GeSb2S4 [R-3m] by rVV10 => density 4.514 g/cm³, mean distance to the nearest neighbour 2.581 Å, lattice constant a 3.553 Å, lattice constant c 44.87 Å, mean distance from the S site to its 6 nearest neighbours 2.997 Å
3C-SiC [F-43m], +2% biaxial strain in the (111) plane by rSCAN => volume 10.7 Å³/atom; vs experimental value: unstrained SiC (F-43m): volume 10.35 Å³/atom (diffraction)
wurtzite zinc sulfide by DFT-r2SCAN => volume 19.4 Å³/atom; vs experimental value: volume 19.81 Å³/atom (diffraction)
Pb4MgSe3Te2 [R3m] by DFT-PBE => transverse speed of sound in a polycrystal 1.742 km/s, elastic Debye temperature 185.6 K
cubic perovskite strontium zirconate by DFT-PBE => mean electron mass 0.51 m_e
lanthanum yttrium oxide (LaYO3) [P-3m1] by DFT-r2SCAN => lowest optical phonon at the zone centre (negative if imaginary) 70.56 cm⁻¹, mean electronic relative permittivity 4.325, long-wavelength refractive index (mean over directions) 2.080, birefringence (extraordinary less ordinary index) -0.028
L21 Ni2MnSi by PET-OMat-S (machine-learned potential) => volume 11.5 Å³/atom
ordered Cs0.5Rb0.5I [P-3m1] by MACE-MPA-0 (machine-learned potential) => bulk modulus 8 GPa
Pt2Ni6GeSi7 [Pm], -3% isotropic strain within the (001) plane by DFT-r2SCAN => volume 12.5 Å³/atom
Ta4AlSiC2 [Pm], at 20 GPa by DFT-r2SCAN => density of states within about 0.2 eV of the Fermi level 0.318 states/eV per atom
cubic barium titanate [Pm-3m], sheared by +1.8% between the [001] and [110] axes by DFT-PBE (remark: doubtful) => hole mass (harmonic mean over directions) 1.168 m_e
rock salt yttrium nitride [Fm-3m] by DFT-r2SCAN (remark: without LO-TO splitting) => top optical phonon 205 cm-1
rhombohedral lanthanum aluminate by DFT-PBEsol => volume 10.8 Å³/atom; vs experimental value: volume 11.05 Å³/atom (diffraction)
Ga4Al4P7As [P3m1], [0001] axis strained uniaxially by -1% by DFT-PBEsol => hole mass (harmonic mean over directions) 0.280 m_e, energy relative to the unstrained cell 1.094 meV/atom, uniaxial stress, positive in tension -1.627 GPa
H4FePtO4 [P2/m], in the H4FeNiO4 lattice by optB86b-vdW => net moment 0.44 μB/atom
ordered ZnS0.5Te0.5 [P-4m2] by GW (G0W0 from PBE) => computed smallest direct gap 1.566 eV